Simulation summary

orthorhombic CrWN2 (Imm2, no. 44)
functional: GGA-PBE
density: 11.55 g/cm³
mean distance to the nearest neighbour: 2.071 Å
lattice constant a: 2.851 Å
lattice constant b: 5.496 Å
lattice constant c: 4.841 Å
mean distance from the Cr site to its 6 nearest neighbours: 2.139 Å

tetragonal RuNiAl2 (P4mm, no. 99)
functional: GGA-PBE
density of states within about 0.4 eV of the Fermi level: 0.463 states/eV per atom

tetragonal ordered Hf0.25Zr0.5Ti0.25O2 (I-4, no. 82)
functional: GGA-PBE
remark: doubtful
mean electron mass: 2.79 electron masses

tetragonal LaZnSbO (P4/nmm, no. 129)
functional: r²SCAN
remark: doubtful: it includes the strain energy of another functional's geometry
energy of formation: -2.0 eV per atom

Na2NiO2 (Cmc21)
functional: r²SCAN
remark: doubtful: it includes the strain energy of another functional's geometry
energy of formation: -1.4 eV per atom

cubic NaAu2 (Fd-3m, no. 227), under biaxial strain of -0.5% in the (001) plane
functional: GGA-PBE
remark: without LO-TO splitting
top optical phonon: 192 cm⁻¹

rhombohedral SnMgTiTe4 (R3m, no. 160)
functional: rVV10
volume: 30 Å³ per atom

tetragonal ordered Si0.5Ge0.5O2 (I41md, no. 109), -1% [001] uniaxial strain
functional: PET-MAD-S 1.6 (machine-learned potential)
volume: 9 Å³ per atom

Ge2Sb2Te5 (Cm)
functional: PET-OMAD-S (machine-learned potential)
energy of formation: -0.1 eV per atom
measured: Ge2Sb2Te5 (layered tetradymite-like, P-3m1): formation enthalpy -96.16 kJ/mol, or -0.1107 eV/atom (298 K, silver-saturated, extrapolated from 455-505 K, EMF of galvanic cells)

ordered MoS0.5Se1.5, ultrathin sheet, +1.5% in-plane biaxial strain
functional: GGA-PBE
remark: doubtful
ionization potential: 5.6 eV

monoclinic ordered Mg0.5Zn0.5SiO3 (C2/c, no. 15), sheared by +2.25% between the [100] and [010] axes
functional: r²SCAN
mean distance to the nearest neighbour: 1.695 Å
shortest distance from Zn to its first shell of neighbours: 1.936 Å
longest distance from Zn to its first shell of neighbours: 2.045 Å

tetragonal ordered CaZr0.5Ti0.5O3 (P4/mmm, no. 123)
functional: MACE-MPA-0 (machine-learned potential)
volume: 13 Å³ per atom

GaAl3P2As2 (Pm), +2% biaxial strain in the (001) plane
functional: GGA-PBE
remark: without LO-TO splitting
top optical phonon: 410 cm⁻¹

monoclinic Mg2Zn5O7 (Cm, no. 8), under biaxial strain of +2.4% in the (001) plane
functional: GGA-PBEsol
longest distance from O to its first shell of neighbours: 2.002 Å
strain normal to the (001) plane: -2.063 %

trigonal ordered In0.75Ga0.25N (P3m1, no. 156), under biaxial strain of +1.5% in the (0001) plane
functional: HSE
theoretical smallest direct gap: 0.988 eV

trigonal ordered Si0.5Ge0.5 (P-3m1, no. 164), -4.5% [0001] uniaxial strain
functional: r²SCAN
remark: without LO-TO splitting
top optical phonon: 521 cm⁻¹
measured: Si0.5Ge0.5 (diamond-type random alloy, Fd-3m): highest zone-centre phonon 490 cm⁻¹ (film, 300 K, Raman scattering)